DFT results

YSc2Rh3Ni3In3 (Imm2, #44) | r²SCAN | volume: 16.4 Å³/atom
baria (F-43m, #216) | DD-RSH-CAM | theoretical band gap: 4.98 eV; vs measured: BaO (phase not stated): band gap = 3.98 eV (2 K, direct, at X)
Rb2LuScS4 (P2/m, #10) | GGA-PBEsol | static dielectric constant: 13.7
ZnPbSn2P3Sb (P1), +1% biaxial strain in the (100) plane | r²SCAN (remark: without LO-TO splitting) | highest zone-center phonon frequency: 329 cm-1
KAgZn3O4 (Cm) | DD-r²SCANH | theoretical smallest direct gap: 2.456 eV
calcium monoaluminate (P21/m, #11), uniaxial [100] strain of +2.4% | r²SCAN-L | volume: 10.5 Å³/atom; vs measured: unstrained CaAl2O4 (P21/c): volume = 12.76 Å³/atom (diffraction)
Ga4AlP2Sb3 (Cm) | r²SCAN | mean distance from Sb to its 4 nearest neighbours: 2.623 Å
HfSn4S10 (C2/m, #12) | rVV10 | volume: 23.5 Å³/atom
RbPN2 (Fd-3m, #227) | PBEsol0 | theoretical smallest direct gap: 5.034 eV
In4Sn (C2/m, #12), +0.75% (001) biaxial strain | PET-OMat-S (machine-learned potential) | energy relative to the unstrained cell: 0.351 meV/atom | mean in-plane stress, positive in tension: 0.268 GPa
CoFBr (P21/m, #11) | rVV10 | net magnetic moment: 1.00 μB/atom
Na2CdSiS3Te (Cm) | PET-MAD-S 1.6 (machine-learned potential) | lowest optical phonon at the zone centre (negative if imaginary): 51.47 cm⁻¹
ZrSe2I2 (C2/m, #12) | vdW-DF2 | volume: 36.3 Å³/atom
CrRu2Ga (Fm-3m, #225), lattice parameters set to CrMn2Ga values | AM05 | theoretical band gap: 0.00 eV
copper zinc tin selenide (I-42m, #121) | GGA-PBEsol | lattice constant a: 5.661 Å | lattice constant c: 11.31 Å | density: 5.747 g/cm³ | mean distance to the nearest neighbour: 2.417 Å | shortest distance from Sn to its first shell of neighbours: 2.593 Å | longest distance from Sn to its first shell of neighbours: 2.593 Å; vs measured: a = 5.681, c = 11.34 Å (stannite, 300 K), density = 5.67 g/cm³ (stannite, 298 K)
Hf3Al5B (R32, #155) | OFR2 | density of states within about 0.4 eV of the Fermi level: 0.380 states/eV per atom
vanadium monophosphide (I41md, #109) | HSE | volume: 12.8 Å³/atom; vs measured: VP (P63/mmc): volume = 13.62 Å³/atom (diffraction)
Cs3Au2I (Immm) | DFT-LDA | volume: 45.0 Å³/atom
WPt3 (I4/mmm, #139), at p = 5 GPa | MACE-MPA-0 (machine-learned potential) | lowest optical phonon at the zone centre (negative if imaginary): 100.5 cm⁻¹
GaBP2 (R3m, #160) | PET-OMAD-S+D3(BJ) (machine-learned potential) | elastic constant C44: 58.59 GPa | Poisson's ratio (Hill average): 0.256 | Vickers hardness (empirical estimate): 9.947 GPa | longitudinal speed of sound in a polycrystal: 7.177 km/s | transverse speed of sound in a polycrystal: 4.108 km/s | elastic Debye temperature: 549.1 K
Sr2AgAuPd2Si4 (C222, #21) | HSEsol | volume: 18.7 Å³/atom
zinc orthogermanate (I-42m, #121) | GGA-PBEsol | volume: 13.1 Å³/atom; vs measured: Zn2GeO4 (R-3): volume = 13.41 Å³/atom (diffraction)
CoPdNi2 (P4/mmm, #123) | HISS (remark: doubtful: it relaxed to a cell whose proportions differ from the given one's by over 8%) | lowest optical phonon at the zone centre (negative if imaginary): 136.6 cm⁻¹
InGa2AlAs4 (Amm2, #38), uniaxial [100] strain of -3% | r²SCAN (remark: without LO-TO splitting) | highest zone-center phonon frequency: 361 cm-1